Calculated properties

1. Bi2SSb2Se3Te2 in Cm: SevenNet-l3i5+D3(BJ) (machine-learned potential) E_form -0.3 eV/atom
2. MgO3Zn2 in Immm: MACE-MPA-0 (machine-learned potential) E_form -1.9 eV/atom
3. AuCu4Al5 in Cm: PBEsol E_form -0.3 eV/atom
4. ReS3TeW in P21/m, two-dimensional (2D) nanosheet, 1 layer: rVV10 E_form -0.4 eV/atom
5. ScTaO4 in Pc: PBE (remark: doubtful: it includes the strain energy of another functional's geometry) E_form -3.1 eV/atom
6. MgSiO3 (magnesium metasilicate) in Ibam: SevenNet-0 (machine-learned potential) E_form -2.8 eV/atom; vs experimental value: MgSiO3 (Pbca): formation enthalpy -1546 kJ/mol, or -3.204 eV/atom (298.15 K, critical evaluation of calorimetric and phase-equilibrium data)
7. GeSiW in I4mm: PBE E_form -0.1 eV/atom
8. AlIn2Ga3P6 in Cm: r2SCAN+D3(BJ) (remark: doubtful: it includes the strain energy of another functional's geometry) E_form -0.3 eV/atom
9. N3Ti2Zr in P-3m1: PBE (remark: doubtful: it includes the strain energy of another functional's geometry) E_form -1.7 eV/atom
10. Ag3Pt in Pm-3m: PET-OMat-S (machine-learned potential) E_form 0.0 eV/atom
11. VWSi4 in C2/m: PBEsol E_form -0.5 eV/atom
12. W2MoS5Te in Cm, sheet, 1 layer: PBE (remark: doubtful: it includes the strain energy of another functional's geometry) E_form -0.7 eV/atom
13. MoO6W in Pm: PBE (remark: doubtful: it includes the strain energy of another functional's geometry) E_form -2.0 eV/atom
14. Ge2Pt5Ru2Si2 in P3m1: optB86b-vdW (remark: doubtful: it includes the strain energy of another functional's geometry) E_form -0.3 eV/atom
15. 2H-tungsten(IV) telluride, two-dimensional (2D) nanosheet, 1 layer: rev-vdW-DF2 E_form 0.1 eV/atom
16. MgO4Sn3 in I4mm: LDA (remark: doubtful: it includes the strain energy of another functional's geometry) E_form -1.8 eV/atom
17. AlLa4Lu2O12Sc in Cm: SCAN (remark: doubtful: it includes the strain energy of another functional's geometry) E_form -3.7 eV/atom
18. Al5In3O12 in P1: PBE+D3(BJ) (remark: doubtful: it includes the strain energy of another functional's geometry) E_form -2.4 eV/atom
19. AsIn3P2 in Cm: PET-MAD-S 1.6+D3(BJ) (machine-learned potential) E_form -0.4 eV/atom
20. YRe2SiC in Cmcm: rev-vdW-DF2 E_form -0.5 eV/atom
21. CrGeTe3 in R-3: PBE+D3(BJ) E_form -0.2 eV/atom
22. LaAlO3 (lanthanum aluminium oxide) in Imma: r2SCAN+D3(BJ) E_form -3.7 eV/atom; vs experimental value: La2Al2O6 (R-3c): formation enthalpy -3588 kJ/mol (298 K)
23. La3LuO14Zr4 in R-3m: PBEsol E_form -3.5 eV/atom
24. Co2Fe5MnNiPt in Pm: MACE-MPA-0 (machine-learned potential) E_form 0.0 eV/atom
25. B2 CuZn: PBE E_form -0.1 eV/atom; vs experimental value: formation enthalpy -24.1 kJ/mol, or -0.125 eV/atom (ordered)
26. FeSTe in Pmn21: MS2 (remark: doubtful: it includes the strain energy of another functional's geometry) E_form -0.4 eV/atom
27. In2Ga4As5P in Cm: SevenNet-l3i5 (machine-learned potential) E_form -0.3 eV/atom
28. wurtzite gallium monoarsenide: PET-MAD-S 1.6 (machine-learned potential) E_form -0.4 eV/atom; vs experimental value: GaAs (F-43m): formation enthalpy -17 kcal/mol (298 K)
29. PbGe3STeSe2 in Pm: rev-vdW-DF2 E_form -0.3 eV/atom
30. MgO6Zn5 in P31m: PBE E_form -1.6 eV/atom
31. K3NaO6Se2 in P-3: SevenNet-l3i5 (machine-learned potential) E_form -1.5 eV/atom
32. Li4Sc2BiSbS8 in P-1: PBEsol E_form -1.3 eV/atom